Simulation summary

1. nickeline (NiAs) in P63/mmc, +2.25% uniaxial strain along [11-20]: DFT-PBE mean atomic volume 15 Å³/atom; vs measured: unstrained NiAs (P63/mmc): volume = 14.07 Å³/atom (diffraction)